First-principles data

Cr3Si-type Mo3Al, +2.4% (001) biaxial strain
functional: EAM (force field)
volume: 17.0 Å^3/atom

rhombohedral BiAlO3 (R3c), +1% (0001) biaxial strain
functional: r²SCAN
volume: 11.2 Å^3/atom

CuBSe2 (Cm), at 5 GPa
functional: PBEsol
volume: 16.4 Å^3/atom

AlVC2 (P3m1), uniaxial strain ε = -2% along [0001]
functional: PBEsol
volume: 10.3 Å^3/atom

ordered Hf0.4Ti0.6N (R-3m), uniaxial strain ε = -1.5% along [0001]
functional: MACE-MPA-0 (machine-learned potential)
volume: 10.4 Å^3/atom

InSb (Cmcm)
functional: r²SCAN
volume: 28.8 Å^3/atom
measured: InSb (F-43m): volume = 33.98 Å³/atom (diffraction)

ordered CdSe0.5S0.5 (Pmn2_1), +1.5% (001) biaxial strain
functional: r²SCAN
volume: 27.4 Å^3/atom

Tl2ZnBr4 (P21)
functional: PBE
volume: 36.4 Å^3/atom

ordered Cs0.5Na0.5Cl0.5I0.5 (R3m)
functional: LDA
volume: 33.8 Å^3/atom

diamond cubic Sn
functional: r²SCAN
volume: 35.4 Å^3/atom
measured: volume = 34.19 Å³/atom (diffraction)

fcc Cu
functional: PBEsol
volume: 11.3 Å^3/atom
measured: volume = 11.50 Å³/atom (diffraction)

Ruddlesden-Popper Sr2HfO4 (I4/mmm), -1.6% (100) biaxial strain
functional: PBE
volume: 15.1 Å^3/atom